Ta₄Ru₂NiAl₉ (space group No. 99) (-1.5% biaxial strain in the (001) plane) was studied in DFT-PBEsol, where its volume per atom equals 14.9 A^3/atom. Within hybrid DFT (HSE06), UAgGa (space group No. 194) is found to have a volume per atom of 20.0 A^3/atom. ordered Ba₀.₅Sr₀.₅ZrO₃ (space group No. 160) (at 10 GPa) was studied in DFT-PBEsol, where its volume per atom equals 13.6 A^3/atom. BeCdZnSe₃ (space group No. 44) was studied in DFT-PBEsol, where its volume per atom equals 22.1 A^3/atom. Within DFT (r2SCAN), In₂AlPAs₂ (space group No. 6) is found to have a volume per atom of 25.6 A^3/atom. Within optB88-vdW, LaPtGeSi (space group No. 63) is found to have a volume per atom of 21.0 A^3/atom. C₁₄H₁₄N₄O₆ (space group No. 2) (at 1 GPa) was studied in PET-OMat-S+D3(BJ) (machine-learned potential), where its volume per atom equals 8.4 A^3/atom. When C14H14N4O6 (P-1) at ambient pressure is measured, the volume is 9.12 Å³/atom (100 K, diffraction). ordered Hf₀.₅Ti₀.₅In₂Al₃ (space group No. 121) was studied in DFT-PBEsol, where its volume per atom equals 19.4 A^3/atom. TiNbMo2S8 (space group P-6m2) was studied in r2SCAN+D3(BJ), where its volume per atom equals 18.5 A^3/atom. Within BEEF-vdW, CS₂ (space group No. 64) (at 4 GPa) is found to have a volume per atom of 21.6 A^3/atom. Within PET-MAD-S 1.6 (machine-learned potential), Sb₃Ga₃P₂As₄ (space group No. 156) (remark: doubtful: it relaxed to a cell whose proportions differ from the given one's by over 8%) is found to have a volume per atom of 28.0 A^3/atom. Cd₂SnZn₂Te₅ (space group No. 8) (Cm order with 53% unlike pairs) was studied in DFT-PBEsol, where its volume per atom equals 32.4 A^3/atom.